First-principles data

Crystal; Space group; Case; Functional; Remark; Result; experimental value
ordered SnS0.5Se0.5; #25; uniaxial strain ε = -0.5% along [010]; PBEsol; -; minimum optical phonon frequency ω_min at the Γ point (imaginary modes negative) -45.74 cm-1; -
ReSnS2Se2; #156; under biaxial strain of -3% in the (0001) plane; r2SCAN+D3(BJ); -; "near-Fermi-level density of states (DOS, window half-width ≈ 0.4 eV) 0.487 states/eV per atom; strain energy Es 27.38 meV per atom; mean in-plane stress σ∥ (positive = tensile) -6.591 GPa"; -
GaAlNAs; P3m1; -3% biaxial strain in the (0001) plane, other dimensions held; LAK; doubtful: it includes the strain energy of another functional's geometry; strain energy Es 45.54 meV per atom; -
GeSi3C3Sn; #156; external pressure of 6 GPa; SevenNet-l3i5 (machine-learned potential); -; cell volume per atom 13.8 Å³ per atom; -
Ag-Al compound AgAl; #59; under biaxial strain of -1.2% in the (010) plane; PBE; -; "first-shell Ag bond distance (max.) 3.062 Å; perpendicular strain ε⊥ along the (010) normal 1.317 %"; -
cadmium zinc tin oxide CdZnSn2O6; #146; uniaxial strain ε = -1.5% along [11-20]; HSE06@PBE; -; calculated band gap 2.98 eV; -
Mn-Ag-Zn compound Mn3AgZn2; #65; -; MACE-MPA-0 (machine-learned potential); -; cell volume per atom 14.8 Å³ per atom; -
AuIn4; Ccce; -; PET-OMAD-S (machine-learned potential); -; bulk modulus B0 55 GPa; -
Se3Cl2; P21/c; +2.4% uniaxial strain along [100], other dimensions held; LDA; doubtful; harmonic average of the effective mass of holes over crystal directions 1.595 m_0; -
orthorhombic perovskite InLaO3; -; under biaxial strain of +2% in the (001) plane; PBE0@PBE; -; calculated band gap 4.56 eV; -
AuBr; -; sheet, -1% biaxial strain in its plane; PBE0@PBE; -; ionisation energy 6.37 eV; -
HfSiO4; #119; -; PBEsol; without LO-TO splitting; highest phonon wavenumber at q = 0 (without LO–TO splitting) 803 cm-1; HfSiO4 (I41/amd): highest zone-centre phonon 1022 cm⁻¹ (powder, Raman spectroscopy)
3R-WS2; #160; under biaxial strain of -0.75% in the (0001) plane; r2SCAN+D3(BJ); -; static dielectric constant κ 10.7; -
Sn4Ge2HfSiO16; #69; shear strain of +1.2% between the [001] and [010] directions; PET-OMat-S+D3(BJ) (machine-learned potential); -; "strain energy Es 0.257 meV per atom; shearing stress 0.605 GPa"; -
Si2P2O; #36; under biaxial strain of -1% in the (001) plane; HSE06; -; calculated band gap 2.18 eV; -
Ti-Ir-Al compound TiIrAl2; #139; -; r2SCAN+rVV10; -; cell volume per atom 14.4 Å³ per atom; -
Ta-Sn compound TaSn; #186; -; MACE-MPA-0 (machine-learned potential); -; cell volume per atom 24.3 Å³ per atom; -
titanium palladium silicide TiPdSi2; #31; -; PBE; doubtful: it includes the strain energy of another functional's geometry; formation enthalpy -0.48 eV atom⁻¹; -
tantalum tungsten carbide Ta2WC3; #12; under biaxial strain of +1% in the (001) plane; PET-OMAD-S (machine-learned potential); -; "strain energy Es 3.237 meV per atom; mean in-plane stress σ∥ (positive = tensile) 4.829 GPa"; -
hafnium zirconium titanium oxide Hf2ZrTiO8; #111; +1.5% uniaxial deformation along [100], cell otherwise fixed; PBEsol; doubtful; harmonic average of the effective mass of holes over crystal directions 2.463 m_0; -
beta-FeB; -; ↑↓↑↓ spin stacking of (010) planes; revPBE; -; "near-Fermi-level density of states (DOS, window half-width ≈ 0.2 eV) 0.772 states/eV per atom; largest local spin magnetic moment μ_spin 1.338 Bohr magnetons; energy relative to the ferromagnetically initialized state 65.31 meV per Fe atom"; FeB (Pnma): ordered moment 1.1 μB (for Fe, 4 K, magnetisation)
LuTaO4; P-4m2; at 6 GPa; PBEsol; without LO-TO splitting; highest phonon wavenumber at q = 0 (without LO–TO splitting) 697 cm-1; -
ordered HgS0.5Se0.5; #38; -; LDA; doubtful: it includes the strain energy of another functional's geometry; formation enthalpy 0.01 eV atom⁻¹; -
Li-In compound LiIn; #221; -; revPBE; -; "near-Fermi-level density of states (DOS, window half-width ≈ 0.2 eV) 0.322 states/eV per atom; average Fermi velocity 12.12 10⁵ m/s"; -
AlCsSeTe; #69; +3% uniaxial deformation along [010], cell otherwise fixed; optB88-vdW; -; effective mass of electrons 0.43 m_0; -
lead gallium aluminum telluride PbGaAlTe4; #23; -; HSE06@PBE; doubtful; calculated band gap 1.46 eV; -
hcp Ru; #194; -; LDA; -; cell volume per atom 13.1 Å³ per atom; volume 13.57 Å³/atom (diffraction)
RbLaO2; R-3m; -; LDA; -; calculated band gap 3.17 eV; -
rutile-type ZnF2; -; uniaxial strain ε = -1.5% along [001]; HSE06@PBE; -; calculated direct band gap 6.039 eV; unstrained ZnF2 (P42/mnm): band gap 7.0 eV
AlInAsSb; #25; uniaxial strain ε = +2.4% along [001]; PBEsol; -; minimum optical phonon frequency ω_min at the Γ point (imaginary modes negative) 55.48 cm-1; -
ordered GaSe0.5S0.5; -; free-standing 2D crystal; PW91; -; effective mass of electrons 0.19 m_0; -
ordered Hg0.5Zn0.5S; #156; -; HSE06@PBE; -; calculated direct band gap 1.304 eV; -